Computed values

* MgNd2TiO6 (space group P21/c): DFT (PBEsol) unit-cell edge length a 5.408 Å, b 5.592 Å, unit cell dimension c 9.410 Å, crystal density 6.510 g cm⁻³, mean nearest-neighbour (NN) spacing 2.036 Å, ∠(a, c) of the conventional cell 125.1 deg [expt.: a = 5.46 Å (295 K, joint Rietveld fit of neutron and X-ray powder diffraction, on the paper's own axes)]
* L12 Al₃Ti (space group #221), Nb_Ti defect, 1-in-8 replacement: r2SCAN meta-GGA unit-cell edge length a 3.959 Å, average nearest-neighbor distance at the 12-coordinate dopant site 2.814 Å, atomic volume change ΔΩ/Ω_0 0.190 %
* hexagonal Mn3Ge (space group P63/mmc): r2SCAN meta-GGA (remark: doubtful) unit-cell edge length a 5.453 Å, mean nearest-neighbour (NN) spacing 2.687 Å [expt.: a = 5.36, c = 4.32 Å (hexagonal DO19)]
* SnZrHfSe₆, 2D slab: r2SCAN meta-GGA unit-cell edge length a 6.614 Å, separation of the outermost nuclei along the surface normal 3.132 Å
* SnNb₂Ti (space group #131): r2SCAN meta-GGA unit-cell edge length a 5.236 Å, unit cell dimension c 5.370 Å
* AlCsTe₂ (space group #140): HSE06 hybrid DFT unit-cell edge length a 9.238 Å, unit cell dimension c 7.154 Å, crystal density 4.516 g cm⁻³, mean nearest-neighbour (NN) spacing 2.886 Å, shortest interatomic contact 2.655 Å
* ScTiNi (space group Pnma): r2SCAN meta-GGA unit-cell edge length a 6.278 Å, b 4.333 Å, unit cell dimension c 7.380 Å
* Ga₃In₃PAs₅ (space group #8), Ge_Ga defect (site 2 of 3), Ge doping level: 16.7%: r2SCAN meta-GGA unit-cell edge length a 15.34 Å, b 4.187 Å, unit cell dimension c 9.829 Å, atomic volume change ΔΩ/Ω_0 0.929 %